Simulation summary

compound & space group & case & experiment & theory & remark & result \\
\hline
B2 MnPd & Pm-3m & substitutional vanadium impurity at the manganese site, 1 in every 16 substituted & - & DFT-r2SCAN & not the ground state; doubtful: the run may have ended in a false, metastable or unconverged electronic or spin state & electronic DOS in a window of about ±0.4 eV centered on the Fermi energy 0.489 states/eV per atom; DOS spin polarization near EF -16.29 %; total spin moment ms of the cell 72.18 μ_B \\
orthorhombic LuPtAl(001) surface & Pnma & film 11.5 angstroms in thickness & - & DFT-r2SCAN & - & electronic DOS in a window of about ±0.2 eV centered on the Fermi energy 0.586 states/eV per atom \\
trigonal Mn2Rh3Sb & P-3m1 & - & - & DFT-r2SCAN & - & net magnetic moment μ 1.7 μB/atom \\
tetragonal NpCuPO & P4/nmm & - & a = 3.773 Å (single crystal, 100 K, single-crystal X-ray diffraction) & DFT-PBEsol & - & unit cell dimension a 3.718 Å; unit-cell parameter c 8.058 Å; ρ 10.36 g/cm3; mean nearest-neighbour (NN) spacing 2.303 Å; minimum interatomic distance 2.268 Å \\
rhombohedral Ag4Cu3 & R-3m & V_Cu (q = 0) center (next to 3 Ag and 9 Cu), supercell size: 28 atoms, chemical potential limit: Cu-rich & - & r2SCAN+SOC & doubtful: it includes the strain energy of another functional's geometry & defect formation energy 0.9 eV \\
monoclinic AuI & C2/m & atomically thin sheet, 4 monolayers & - & HSE06+D3(BJ) & - & EA 3.2 eV \\
monoclinic Nb2NiGe2 & C2/m & - & - & DFT-r2SCAN & - & average volume per atom 15 A^3/atom \\
monoclinic Sc2Ga2AlN5 & C2/m & - & - & DFT-HSE06 & - & calculated maximum gap around the Fermi energy 2.771 eV; calculated highest occupied to lowest unoccupied eigenvalue gap 2.771 eV \\
MnCo4Ga3 & Pmmm & neutral Ga-on-Mn antisite, 32-atom cell, from the pure elements & - & optPBE-vdW & doubtful: it includes the strain energy of another functional's geometry & defect formation energy -0.4 eV \\
ZrTi2TaN4 & P2/m & Bi substituting for Ta, 1 in 4 & - & PET-OMat-S (machine-learned potential) & - & ΔE_sub 6.0 eV \\
ScPt2Zn & P4/mmm & - & - & DFT-r2SCAN & - & calculated energy band gap 0.0 eV \\
orthorhombic ScZnCrO4 & Imma & Zn_Cr (q = 0) center, supercell of 28 atoms & - & DFT-PBEsol & doubtful: the moment doesn't fit the electron count, so bands are partly filled on this k-mesh & calculated maximum gap around the Fermi energy 1.409 eV; calculated highest occupied to lowest unoccupied eigenvalue gap 0.000 eV \\